compound & space group & case & measured & theory & remark & result \\
\hline
trigonal Hf$_3$TaSe$_7$Te & No. 156 & - & - & rVV10 & - & cell parameter a 3.752 Å; lattice parameter c 25.22 Å \\
antifluorite Na$_2$O & - & neutral vacant Na site, 48-atom supercell, O-rich conditions & - & MACE-MPA-0+D3(BJ) (machine-learned potential) & - & defect formation energy -0.70 eV \\
orthorhombic TiVO$_4$ & No. 65 & - & - & PW91 & - & magnetic moment per atom 0.17 Bohr magnetons per atom \\
triclinic ZrVTeS$_7$ & No. 1 & - & - & SevenNet-l3i5 (machine-learned potential) & - & Voigt–Reuss–Hill shear modulus 23.93 GPa; aggregate Young's modulus Y (VRH) 59.17 GPa; highest Γ-point phonon frequency of the simulation cell 325.6 1/cm; energy relative to the composition-weighted average of ZrVTe$_8$ and ZrVS$_8$ in their P422 forms -16.47 meV per atom \\
orthorhombic WMo$_2$ & No. 65 & (010) surface, thickness t = 13.3 Å & - & PET-OMAD-S (machine-learned potential) & - & surface energy σ 3.25 J m-2 \\
trigonal Zn$_3$SeTe$_2$ & No. 156 & (11$\bar{2}$0) surface, thickness t = 4.3 Å & - & HSE06@PBE & - & ionisation energy 6.08 eV \\
KAgSb2S4 & C2 & - & - & r2SCAN & - & mean atomic volume 27.6 Å³/atom \\
trigonal TiSnSe$_4$ & No. 156 & Al-for-Sn substitution, site fraction 1/4 & - & SevenNet-0 (machine-learned potential) & doubtful: it includes the strain energy of another functional's geometry & ΔE$_{sub}$ -1.08 eV \\
AlGe2TaO8 & I-4m2 & - & - & LDA & - & E$_{form}$ -2.55 eV atom⁻¹ \\
trigonal CdZnO$_2$ & No. 156 & Cu-for-Zn substitution, site fraction 1/9 & - & PBEsol & - & total magnetization of the cell 1.074 μB; largest local magnetic moment (spin contribution) 0.560 μB \\
CaF2-type NiSi$_2$ & - & (111) surface, thickness t = 9.3 Å & - & LDA & - & calculated E$_g$ 0.00 eV \\
cubic Pt$_4$AlGa$_7$ & No. 215 & Zn-for-Ga substitution (site 2 of 3), site fraction 1/28 & - & r2SCAN & doubtful & D(E) averaged from about 0.4 eV below to about 0.4 eV above E$_F$ 0.330 states/eV per atom \\
Mg3SbAs & Pmm2 & - & - & r²SCAN+D3(BJ) & - & calculated E$_g$ 0.85 eV \\
BiSb3S3Te3 & - & Se substituting for Te (site 1 of 3) in a sheet, 1 in 6 & - & revPBE+D3(BJ) & - & calculated maximum gap around the Fermi energy 0.882 eV; calculated electronic gap between occupied and empty levels 0.882 eV \\
WNb & Cmmm & - & - & PET-OMat-S (machine-learned potential) & - & E$_{form}$ -0.03 eV atom⁻¹ \\
trigonal In$_3$GaSe$_3$S & No. 156 & Ge-for-In substitution (site 2 of 3), site fraction 1/12 & - & LDA & doubtful: the moment doesn't fit the electron count, so bands are partly filled on this k-mesh & total magnetization of the cell 0.554 μB; largest local magnetic moment (spin contribution) 0.123 μB \\
trigonal Ga$_3$AlAs$_2$Sb$_2$ & No. 156 & neutral vacant Ga site (next to 1 As and 3 Sb), 32-atom supercell, elemental reference states & - & LDA & - & defect formation energy 1.89 eV \\
monoclinic ZrTi$_5$N$_6$ & No. 12 & neutral Zr antisite on the Ti site (site 1 of 3), 24-atom supercell, elemental reference states & - & PBE & - & defect formation energy 0.24 eV \\
ThPd2Si2 & I4/mmm & (100) surface, 4.2 Å film & - & LDA & - & D(E) averaged from about 0.2 eV below to about 0.2 eV above E$_F$ 0.611 states/eV per atom \\
monoclinic LiPS$_3$ & No. 12 & (110) surface, thickness t = 22.5 Å & - & PBE0@PBE & - & calculated E$_g$ 3.77 eV \\
Ti2N2ClBr & R3m & sheet, 3 layers & - & LDA & doubtful & ionisation energy 5.19 eV \\
beta-FeB & - & - & volume 8.23 Å³/atom (300 K, diffraction) & SevenNet-0 (machine-learned potential) & - & mean atomic volume 8.0 Å³/atom \\
4H-ZnS & - & Cd-for-Zn substitution (site 1 of 2), site fraction 1/16 & - & PBEsol & doubtful: it includes the strain energy of another functional's geometry & ΔE$_{sub}$ 0.56 eV \\
monoclinic AlTaO$_4$ & No. 12 & (001) surface, thickness t = 18.4 Å & - & HSE03 & - & calculated smallest direct gap 5.311 eV \\